HISS+SOC run on LaPTe, (010) slab, ≈8-Å-thick layer, indices in the ordered crystal's lattice basis finished: calculated minimum direct band gap = 0.368 eV
HSE run on Ag2CaSiSe4 (I222, no. 23) finished: calculated minimum direct band gap = 1.625 eV
HISS+SOC run on CuAgCs2Br6 (I4/mmm, no. 139) finished: calculated minimum direct band gap = 0.984 eV
HSE run on ordered In0.2Ga0.6Al0.2P (Imm2, no. 44), (100) slab, film thickness 3.9 Å finished: calculated minimum direct band gap = 2.457 eV
HSE12s run on HgCu2GeSSe3 (Cm, no. 8) finished: calculated minimum direct band gap = 0.811 eV, hole effective mass (harmonic mean over directions) = 0.248 m0
r²SCAN run on MgCs2Cl4 (I4/mmm, no. 139), (100) slab, film thickness 10.1 Å finished: calculated minimum direct band gap = 5.318 eV
r2SCAN+rVV10 run on ordered SnS0.5Se0.5 (Pmc21, no. 26), 2D form, 1L nanosheet finished: calculated minimum direct band gap = 1.806 eV
N12 run on CdKSbCl6 (P312, no. 149), (11-20) slab, film thickness 3.4 Å finished: calculated minimum direct band gap = 2.556 eV
r²SCAN run on ZnNaKO2 (C2/c, no. 15), (010) slab, film thickness 9.6 Å finished: calculated minimum direct band gap = 1.661 eV
GGA-PBEsol run on Tl2PdF6 (Fm-3m, no. 225), (110) slab, film thickness 6.0 Å finished: calculated minimum direct band gap = 1.824 eV
HSE run on Mg2Cd3SSe4 (R3m), (11-20) surface, 4.2 Å film finished: calculated minimum direct band gap = 3.290 eV
HSE run on CsHS (I4/m), (101) surface, 6.0 Å film finished: calculated minimum direct band gap = 4.099 eV
HSE12s+SOC run on ScLa3O6 (Amm2, no. 38) finished: calculated minimum direct band gap = 5.410 eV
HSE12s run on Sc2Te3 (P21/m, no. 11), (010) slab, film thickness 6.1 Å finished: calculated minimum direct band gap = 1.409 eV
r²SCAN run on ordered Mg0.2Cd0.2Hg0.6S (R3m, no. 160) finished: calculated minimum direct band gap = 0.535 eV
GGA-PBEsol run on Ba2AuP, (110) film, about 8 Å thick (on the ordered crystal's own axes) finished: calculated minimum direct band gap = 0.317 eV
HISS+SOC run on CuCsSe (Cmcm, no. 63), (100) slab, film thickness 10.9 Å finished: calculated minimum direct band gap = 2.146 eV
HISS run on InAgSe2, (11-20) slab, ≈9-Å-thick layer, indices in the ordered crystal's lattice basis finished: calculated minimum direct band gap = 1.796 eV
HSE03 run on ordered Sc0.2In0.6Al0.2N (Imm2, no. 44), (100) slab, film thickness 3.4 Å finished: calculated minimum direct band gap = 1.802 eV
HISS+SOC run on WTe2 (P-6m2, no. 187), 2D form, 2-layer slab finished: calculated minimum direct band gap = 1.071 eV
r2SCAN+SOC run on ceria (CeO2) (Fm-3m, no. 225), (111) slab, film thickness 12.5 Å finished: calculated minimum direct band gap = 2.113 eV; vs experiment: bulk CeO2 (cubic fluorite, Fm-3m): smallest direct gap = 3.27 eV (powder, UV-vis absorption)
SG4 run on Pt3Zr2Se10 (C2/m, no. 12), 2D form, 1L nanosheet finished: calculated minimum direct band gap = 0.672 eV
GGA-PBEsol run on TiSiO4 (P21/c, no. 14), (001) slab, film thickness 9.5 Å finished: calculated minimum direct band gap = 2.054 eV
r²SCAN run on ZnLaPO (P4/nmm, no. 129), (100) slab, film thickness 6.0 Å finished: calculated minimum direct band gap = 1.128 eV; vs experiment: bulk ZnLaPO (P4/nmm): band gap = 1.5 eV (approximate)